LiSn4Se5 [I4/m] was studied in r2SCAN, where its volume equals 25 Å³ per atom.

Within PBEsol, Ni3Sn4 [C2/m] is found to have a volume of 17 Å³ per atom. In experiments on it, the volume is 17.86 Å³/atom (diffraction).

ZnAlSbTe [P3m1] was studied in HSE06, where its volume equals 29 Å³ per atom.

Within r2SCAN+rVV10, Ag2MoO4 [Fd-3m] is found to have a volume of 14 Å³ per atom. Experimentally, it has a volume of 14.45 Å³/atom (298 K, diffraction).